CaLaGaGeN₄ in I4̄, ISPIN = 1 / DFT-r2SCAN / formation energy: -0.88 eV atom⁻¹
CaBe2N2 in I4/mcm / r²SCAN+rVV10 / formation energy: -1.32 eV atom⁻¹
TaMoAs2S4 in P2/m / DFT-r2SCAN / formation energy: -0.78 eV atom⁻¹
Au₂InGa₂Pb in R3m / r²SCAN+rVV10 / formation energy: -0.14 eV atom⁻¹
AcCo in Cmcm, ISPIN = 1 / DFT-PBE / formation energy: 0.02 eV atom⁻¹
TbRhIn in P6̄2m / DFT-r2SCAN / formation energy: -0.85 eV atom⁻¹
Y5Ni2Pb in I4/mcm / DFT-r2SCAN / formation energy: -0.41 eV atom⁻¹
SnCl₂ in P4/nmm / HSE06+D3 / formation energy: -1.05 eV atom⁻¹ [measured: SnCl2 (Pnma): formation enthalpy -325.1 kJ/mol (298 K, tabulated standard enthalpy of formation)]
Bi2P4O13 in C2/c / DFT-r2SCAN / formation energy: -2.15 eV atom⁻¹
Ca₄Co₂Al₄Si₉ in P3̄m1 / DFT-r2SCAN / formation energy: -0.40 eV atom⁻¹
Hg₂Zr₅N₄ in P3̄m1 / DFT-r2SCAN / formation energy: -1.46 eV atom⁻¹
D023 Pd₃Tl / DFT-r2SCAN / formation energy: -0.25 eV atom⁻¹
RbPbSnTe₂Cl in Pmn2₁ / DFT-HSE06 / formation energy: -0.91 eV atom⁻¹
BaIn₂Te₄ in Cccm / r²SCAN+rVV10 / formation energy: -0.96 eV atom⁻¹
PON in I2₁2₁2₁ / DFT-PBEsol / formation energy: -1.23 eV atom⁻¹ [measured: PON (alloy, I-42d): formation enthalpy -371.7 kJ/mol, or -1.284 eV/atom (298 K, high-temperature solution calorimetry in sodium molybdate melt)]
Zr₂CdC in P6₃/mmc / r²SCAN+rVV10 / formation energy: -0.64 eV atom⁻¹
CsNaMoO₄ in I4̄ / DFT-r2SCAN / formation energy: -2.23 eV atom⁻¹
kullerudite (NiSe₂) / r²SCAN+rVV10 / formation energy: -0.34 eV atom⁻¹ [measured: NiSe2 (Pa-3): formation enthalpy -108.78 kJ/mol]
LaIr₃B₂ in P6/mmm / DFT-r2SCAN / formation energy: -0.71 eV atom⁻¹
AcBi₂O₄I in P4/mmm / r²SCAN+D4 / formation energy: -2.06 eV atom⁻¹
LaNiGa₂ in Cmcm / DFT-PBEsol / formation energy: -0.63 eV atom⁻¹
PdGe₂Te₃Se in R3̄m / DFT-r2SCAN / formation energy: -0.18 eV atom⁻¹
TlInCl4 in I-42m / r²SCAN+rVV10 / formation energy: -1.34 eV atom⁻¹
ZnSb₂O₄ in P4₂/mbc / DFT-r2SCAN / formation energy: -1.48 eV atom⁻¹
Bi₂MnO₆ in P312 / r²SCAN+U / formation energy: -1.39 eV atom⁻¹
LuYO₂Cl₂ in P4mm / r²SCAN+rVV10 / formation energy: -3.46 eV atom⁻¹
cuprostibite (Cu₂Sb) / DFT-r2SCAN / formation energy: 0.03 eV atom⁻¹ [measured: formation enthalpy -11.7 kJ/mol (298 K)]
In2Hf4N3 in P-3m1 / DFT-r2SCAN / formation energy: -1.31 eV atom⁻¹
InBF₄ in Pnma / r²SCAN+rVV10 / formation energy: -2.74 eV atom⁻¹
YbUO₄ in R3̄m / r²SCAN+rVV10 / formation energy: -3.69 eV atom⁻¹
CsCl-type PdIn / DFT-PBE / formation energy: -0.49 eV atom⁻¹ [measured: formation enthalpy -122.8 kJ/mol (powder, 320 K, liquid-tin solution calorimetry)]
Cu2ZnHfTe4 in P-42m / r²SCAN+rVV10 / formation energy: -0.49 eV atom⁻¹